Computed values

MACE-MPA-0 (machine-learned potential) predicts that La2Ni2GeP [P-6m2] (remark: without LO-TO splitting) has a highest-frequency Γ mode without LO–TO splitting of 254 cm⁻¹.
DFT-r2SCAN predicts that YScSi [#139] (remark: without LO-TO splitting) has a highest-frequency Γ mode without LO–TO splitting of 283 cm⁻¹.
PBEsol+D3(BJ) gives GeF4 [#217] (at p = 6 GPa) (remark: without LO-TO splitting) a highest-frequency Γ mode without LO–TO splitting of 777 cm⁻¹.
DFT-HSE06 predicts that IrPt4 [#87] (+2% uniaxial deformation along [110]) (remark: without LO-TO splitting) has a highest-frequency Γ mode without LO–TO splitting of 181 cm⁻¹.
rVV10 gives ZrS2 [#166] (remark: without LO-TO splitting) a highest-frequency Γ mode without LO–TO splitting of 332 cm⁻¹. In the lab, ZrS2 (1T trigonal (phase I), P-3m1) shows a highest zone-centre phonon of 332.7 cm⁻¹ (powder, Raman scattering).
SevenNet-l3i5 (machine-learned potential) gives Li3LaSb2 [#164] (in the unit cell of Li3LaBi2) (remark: without LO-TO splitting) a highest-frequency Γ mode without LO–TO splitting of 318 cm⁻¹.
DFT-PBEsol gives PbRe2O6 [#162] (remark: doubtful; without LO-TO splitting) a highest-frequency Γ mode without LO–TO splitting of 620 cm⁻¹.
DFT-PBEsol gives CdGaSbS [R3m] (remark: without LO-TO splitting) a highest-frequency Γ mode without LO–TO splitting of 300 cm⁻¹.
BEEF-vdW predicts that beta1-Ni3Si (sheared by +2.25% between the [110] and [001] axes) (remark: without LO-TO splitting) has a highest-frequency Γ mode without LO–TO splitting of 322 cm⁻¹.
DFT-PBEsol predicts that BaSrSb [#129] (remark: without LO-TO splitting) has a highest-frequency Γ mode without LO–TO splitting of 134 cm⁻¹.
PBEsol+D4+SOC gives Ra2SeF2 [#139] (remark: without LO-TO splitting) a highest-frequency Γ mode without LO–TO splitting of 261 cm⁻¹.
DFT-r2SCAN predicts that NaRuF6 [#148] ((0001)-plane biaxial strain: -1%) (remark: without LO-TO splitting) has a highest-frequency Γ mode without LO–TO splitting of 659 cm⁻¹.
PET-OMat-S (machine-learned potential) gives InGaN2 [#160] (remark: without LO-TO splitting) a highest-frequency Γ mode without LO–TO splitting of 652 cm⁻¹.
DFT-PBEsol gives YPdP [#194] ((0001)-plane biaxial strain: +1%) (remark: without LO-TO splitting) a highest-frequency Γ mode without LO–TO splitting of 310 cm⁻¹.
rVV10 predicts that In4SSe3Te2 [R3m] (remark: without LO-TO splitting) has a highest-frequency Γ mode without LO–TO splitting of 221 cm⁻¹.
DFT (LDA) predicts that BaMgIn2 [Fm-3m] (remark: without LO-TO splitting) has a highest-frequency Γ mode without LO–TO splitting of 140 cm⁻¹.
DFT-r2SCAN gives Fe2Co2Al [R-3m] (remark: without LO-TO splitting) a highest-frequency Γ mode without LO–TO splitting of 358 cm⁻¹.
DFT-r2SCAN gives Cd4Co [#87] ((001) in-plane biaxial strain of +2.25%, no out-of-plane cell relaxation) (remark: doubtful; without LO-TO splitting) a highest-frequency Γ mode without LO–TO splitting of 214 cm⁻¹.
DFT-PBEsol gives ZrGaAl2 [#139] (at p = 10 GPa) (remark: without LO-TO splitting) a highest-frequency Γ mode without LO–TO splitting of 346 cm⁻¹.
DFT-PBEsol predicts that B4N3P [#156] (remark: without LO-TO splitting) has a highest-frequency Γ mode without LO–TO splitting of 1121 cm⁻¹.
DFT-r2SCAN predicts that Fr2Rb6Te3Se [#42] (remark: without LO-TO splitting) has a highest-frequency Γ mode without LO–TO splitting of 94 cm⁻¹.
PET-OMat-S (machine-learned potential) predicts that Pd5AgSi [#123] (remark: without LO-TO splitting) has a highest-frequency Γ mode without LO–TO splitting of 325 cm⁻¹.
DFT-r2SCAN gives Ca2ZnO2ClBr [#107] (in the unit cell of Sr2ZnO2ClBr) (remark: without LO-TO splitting) a highest-frequency Γ mode without LO–TO splitting of 506 cm⁻¹.
PET-MAD-S 1.6 (machine-learned potential) predicts that Ga3AlN2As2 [#8] (remark: without LO-TO splitting) has a highest-frequency Γ mode without LO–TO splitting of 568 cm⁻¹.
DFT-HSE06 gives ZnZr3N [#47] (remark: without LO-TO splitting) a highest-frequency Γ mode without LO–TO splitting of 609 cm⁻¹.
EAM (force field) predicts that MoAl [#51] (remark: without LO-TO splitting) has a highest-frequency Γ mode without LO–TO splitting of 278 cm⁻¹.
GFN1-xTB (tight binding) predicts that WMoS3Se [P3m1] (+3.6% uniaxial strain along [0001], other dimensions held) (remark: doubtful: it relaxed to a cell whose proportions differ from the given one's by over 8%; without LO-TO splitting) has a highest-frequency Γ mode without LO–TO splitting of 418 cm⁻¹.
DFT-PBEsol gives GaAl2P2As [P3m1] (remark: without LO-TO splitting) a highest-frequency Γ mode without LO–TO splitting of 432 cm⁻¹.
DFT-r2SCAN gives BaSbAsO6 [#149] (remark: without LO-TO splitting) a highest-frequency Γ mode without LO–TO splitting of 701 cm⁻¹.
DFT-r2SCAN predicts that CdTl4P4S [R3m] (at 0.5 GPa) (remark: without LO-TO splitting) has a highest-frequency Γ mode without LO–TO splitting of 310 cm⁻¹.
DFT-HSE06 gives RbNa2AuO2 [#58] (remark: without LO-TO splitting) a highest-frequency Γ mode without LO–TO splitting of 616 cm⁻¹.
DFT-PBEsol gives BaCdO2 [#62] (in the unit cell of SrCdO2) (remark: without LO-TO splitting) a highest-frequency Γ mode without LO–TO splitting of 540 cm⁻¹.